PET-MAD-S 1.6 (machine-learned potential) predicts that rhombohedral ordered Cd₀.₆Hg₀.₄Te in #160 (remark: without LO-TO splitting) has a top optical phonon of 155 cm⁻¹. r2SCAN predicts that RbCsTl2BrCl3 in Pm (remark: without LO-TO splitting) has a top optical phonon of 140 cm⁻¹. rVV10 predicts that MoSeTe in P-3m1 (on the lattice of ZrSeTe) (remark: without LO-TO splitting) has a top optical phonon of 180 cm⁻¹. PBEsol gives orthorhombic Sc₃Zr₂TiCo₆ in #65 ((001) biaxial strain, ε = +2.4%) (remark: without LO-TO splitting) a top optical phonon of 287 cm⁻¹. HSE06 predicts that hexagonal zinc telluride in #181 (+6.75% shear deformation between [0001] and [1-100]) (remark: without LO-TO splitting) has a top optical phonon of 206 cm⁻¹. Experiment gives unstrained ZnTe (zinc blende, F-43m) a highest zone-centre phonon of 177 cm⁻¹ (single crystal, 300 K, off-resonance Raman). r2SCAN gives tetragonal Ba₂Lu₂O₅ in #123 (8 GPa) (remark: without LO-TO splitting) a top optical phonon of 784 cm⁻¹. PET-OMAD-S (machine-learned potential) gives epsilon-iron (remark: without LO-TO splitting) a top optical phonon of 295 cm⁻¹. PET-OMat-S (machine-learned potential) predicts that tetragonal EuTi₂Ir₂ in #139 (remark: without LO-TO splitting) has a top optical phonon of 291 cm⁻¹.